L10 PtFe [P4/mmm], +1.5% (001) biaxial strain | MEAM (force field) | volume per atom: 13.4 Å^3/atom [measured: unstrained PtFe (P4/mmm): volume 13.70 Å³/atom (diffraction)]
cubic SnTi2PbO6 [Fm-3m] | DFT-PBEsol | softest optical mode frequency at q = 0 (negative if unstable): -169.1 cm⁻¹
half-Heusler NiTiSi | MACE-MPA-0 (machine-learned potential) | vL (polycrystal): 6.767 km s⁻¹ | aggregate shear-wave velocity VS: 3.702 km s⁻¹ | Debye temperature from elastic constants: 504.7 K
tetragonal PbSrBr4 [P4/nmm], under 8 GPa | r2SCAN+D3(BJ) | computed VBM–CBM gap: 2.30 eV
tetragonal Ni3Pt3Fe2 [P4mm] | PW91 | total magnetic moment per atom: 1.13 μ_B/atom
cubic BaS [F-43m] | PET-OMAD-S (machine-learned potential) | E_f: -1.83 eV atom⁻¹ [measured: BaS (NaCl type, Fm-3m): formation enthalpy -443.5 kJ/mol (298 K)]
orthorhombic Ti2SrBaO6 [Amm2], -1.2% (001) biaxial strain | DFT (r2SCAN) | E_strain: 4.264 meV/atom | average in-plane normal stress (+ tensile, − compressive): -4.683 GPa
AgInSSe [I212121] | MACE-MPA-0 (machine-learned potential) | volume per atom: 27.2 Å^3/atom
tetragonal Al2O3 [P-4m2] | DFT (r2SCAN) (remark: without LO-TO splitting) | highest Γ-point phonon frequency: 822 cm⁻¹ [measured: Al2O3 (corundum, R-3c): highest zone-centre phonon 751 cm⁻¹ (ceramic, Raman backscattering)]
Li2ZnCdP2 [P-4m2], +2% uniaxial strain along [100], other dimensions held | CHGNet 0.3.0 (machine-learned potential) | softest optical mode frequency at q = 0 (negative if unstable): 54.09 cm⁻¹
orthorhombic SnTiCa2O6 [Pmm2] | SevenNet-l3i5 (machine-learned potential) | volume per atom: 13.0 Å^3/atom
orthorhombic NiCoSi2 [Pmn21] | GFN1-xTB (tight binding) | volume per atom: 12.8 Å^3/atom
rhombohedral FeBiSc2O6 [R3], +4.5% (11-20) biaxial strain | DFT (LDA) | total magnetic moment per atom: 0.50 μ_B/atom
hexagonal Na3Sb [P63/mmc] | PBE+D3(BJ) | computed Eg (direct): 0.470 eV [measured: band gap 1.1 eV (hexagonal, Na3As type, n-type)]
orthorhombic PdKCsBr4 [Pmmm], [100]–[010] shear strain: +4.5% | DFT-PBE | computed Eg (direct): 1.306 eV
trigonal Ge2SbGaSe5 [P3m1] | DFT (LDA) (remark: doubtful: the gap is so narrow that the bands may be crossed or inverted) | computed VBM–CBM gap: 0.05 eV
cubic CaCl2 [Fm-3m], +1% (001) biaxial strain | DFT-PBEsol | total (electronic + ionic) dielectric constant: 10.4 [measured: unstrained CaCl2 (deformed rutile, Pnnm): static permittivity 10.5]
Sr3Mn4Al4 [I-43m] | DFT-PBE | computed band gap on the k-point mesh, which may exceed the true gap (0 if below 0.1 eV): 0.00 eV
tetragonal HfZrBa2O6 [P4/mmm] | DFT-PBE | E_f: -3.30 eV atom⁻¹
orthorhombic GaInNAs [I212121] | DFT-PBE | volume per atom: 19.4 Å^3/atom
monoclinic AlAuCl4 [C2/m] | PBE+D3(BJ) | E_f: -1.00 eV atom⁻¹
orthorhombic ordered In0.5Ga0.5Te [I222], +1% (010) biaxial strain | DFT-PBEsol | E_strain: 0.977 meV/atom | average in-plane normal stress (+ tensile, − compressive): 0.572 GPa
orthorhombic BiSrO2I [Cmcm], +1% (010) biaxial strain | r2SCAN+D4 | softest optical mode frequency at q = 0 (negative if unstable): 55.86 cm⁻¹ | average high-frequency dielectric constant: 4.508 | mean long-wavelength refractive index: 2.123
rhombohedral InAlPBi [R3m] | DFT-PBEsol | ρ: 5.574 g/cm^3 | average nearest-neighbor distance: 2.506 angstrom | lattice constant a: 4.322 angstrom | cell parameter along the c axis: 21.09 angstrom | Bi-site bond length averaged over the 4 nearest neighbours: 2.740 angstrom
monoclinic In2Sc5N7 [C2/m], -0.75% (001) biaxial strain | DFT (r2SCAN) | effective mass of electrons: 0.42 m_e
rhombohedral ZnPbTe2 [R-3m] | PET-OMat-S (machine-learned potential) | bulk modulus K: 45 GPa
tetragonal TiSiO4 [I-4] | DFT-PBEsol (remark: doubtful) | computed Eg (direct): 4.325 eV
triclinic CoIrSr2O6 [P-1] | PBE+U | E_f: -2.12 eV atom⁻¹
hexagonal InIrTh [P-62m] | LAK | N(E) within ~0.2 eV of EF: 0.621 states/eV per atom
rhombohedral TiBaO3 [R3m], [0001]–[11-20] shear strain: +4.5% | DFT (LDA) | computed Eg (direct): 2.819 eV [measured: unstrained TiBaO3 (tetragonal, P4mm): smallest direct gap 3.05 eV (single crystal, 298 K, from k^2 extrapolation, optical absorption edge)]
sidorenkite (MnNa3CPO7), -1.6% uniaxial deformation along [010] | DFT-PBEsol | total magnetic moment per atom: 0.38 μ_B/atom
rhombohedral ZnScInO4 [R3m], +3% uniaxial deformation along [1-100] | DFT-PBEsol | lattice constant a: 3.463 angstrom | cell parameter along the c axis: 26.27 angstrom | ρ: 5.402 g/cm^3 | average nearest-neighbor distance: 2.031 angstrom | min. Zn–1NN distance: 1.970 angstrom | d_max from Zn to its first coordination shell: 2.052 angstrom